First-principles data

Zn₇S₂Se₅ (space group R3m), uniaxial [0001] strain of +0.75% | SevenNet-l3i5 (machine-learned potential) | volume: 22.7 Å³ per atom
PbHgSSe (space group R3m) | DFT-PBEsol | volume: 24.2 Å³ per atom
L10 NiFe (space group P4/mmm), +1.5% (001) biaxial strain | EAM (force field) | volume: 11.4 Å³ per atom; vs observed: unstrained NiFe (P4/mmm): volume 11.49 Å³/atom (diffraction)
MoSi2-type TaNi₂, P = 3 GPa | DFT-PBE | volume: 13.1 Å³ per atom; vs observed: TaNi2 (I4/mmm) at ambient pressure: volume 13.11 Å³/atom (diffraction)
CoZnAsBr (space group R3m), +1.2% (0001) biaxial strain | DFT-PBEsol | volume: 19.8 Å³ per atom
CsNaSnN2 (space group P-4m2) | DFT-PBEsol | volume: 21.5 Å³ per atom
CaCu₂Ge₂ (space group I4/mmm) | DFT-PBEsol | volume: 16.9 Å³ per atom
LiBSiO₄ (space group I-4) | DFT (r2SCAN) | volume: 9.4 Å³ per atom; vs observed: volume 9.29 Å³/atom (diffraction)